formula & functional & calculated band gap [eV] & observed \\
\hline
alpha-silicon nitride & DFT (PBE) & 4.7 & optical gap = 5.6 eV (powder, diffuse reflectance edge) \\